- tetragonal CdPbO2 (space group P4/nmm, #129): HSE03 computed band gap 2.09 eV
- cubic barium bismuthate (space group Fm-3m, #225): PBEsol density of electronic states g(E) within roughly 0.2 eV on either side of the Fermi level 0.119 states/eV per atom, energy per atom referenced to the C2/m structure 30.07 meV/atom
- monoclinic Ga6P3As2Sb (space group Cm, #8): GFN1-xTB (tight binding) frequency of the lowest Γ-point optical mode (negative values denote imaginary frequencies) 37.12 cm^-1
- BaSrZr2S6 (space group P-6m2): PBE (remark: without LO-TO splitting) highest optical phonon frequency at Γ 365 cm^-1
- ScNaH2F2 (space group R3m): rev-vdW-DF2 (remark: doubtful) direction-averaged hole mass mh (harmonic mean) 2.485 mₑ
- gamma-MoC (space group P-6m2): PET-OMat-S (machine-learned potential) atomic volume 10.4 Å³/atom
- tetragonal ordered Ga0.5Al0.5N (space group P4/mmm, #123), +1.6% equibiaxial strain in (001), other strain components zero: WC ΔE vs. the undeformed cell 7.053 meV/atom
- SiO2 (space group I41/amd), +4.5% biaxial strain in the (100) plane: revPBE atomic volume 9.5 Å³/atom [measured: unstrained SiO2 (P3221): volume 12.57 Å³/atom (diffraction)]
- hexagonal AlI3O9 (space group P63, #173): PBE atomic volume 14.8 Å³/atom
- rhombohedral VBiAl2O6 (space group R3, #146): LDA atomic volume 10.0 Å³/atom
- orthorhombic RhCu3 (space group Cmme, #67): PBE atomic volume 12.8 Å³/atom
- cubic gallium phosphide, -3% equibiaxial strain in (001), other strain components zero: PBEsol+D3(BJ) (remark: without LO-TO splitting) highest optical phonon frequency at Γ 409 cm^-1 [measured: unstrained GaP (zinc blende, F-43m): highest zone-centre phonon 367.3 cm⁻¹ (300 K, Raman scattering)]
- hexagonal TiMoS4 (space group P-6m2, #187): GFN1-xTB (tight binding) (remark: doubtful: it relaxed to a cell whose proportions differ from the given one's by over 8%) bulk modulus K 54 GPa
- Al2PAs (space group R3m): LDA direction-averaged hole mass mh (harmonic mean) 0.280 mₑ, Hill shear modulus 44.08 GPa, E_VRH 112.3 GPa, second-order elastic constant C11 150.2 GPa, second-order elastic constant C12 53.74 GPa
- tetragonal ordered Ti0.5Zr0.5O2 (space group P-4m2, #115): PBEsol frequency of the lowest Γ-point optical mode (negative values denote imaginary frequencies) -144.9 cm^-1, orientationally averaged electronic relative permittivity εr,∞ 6.962, direction-averaged n(0) 2.639, refractive index difference ne − no -0.318 [measured: Ti0.5Zr0.5O2 (Pbcn): refractive index 2.2 (film, at 500 nm)]
- monoclinic CuMnOS (space group Pm, #6): BLYP magnetic moment 0.00 μ_B/atom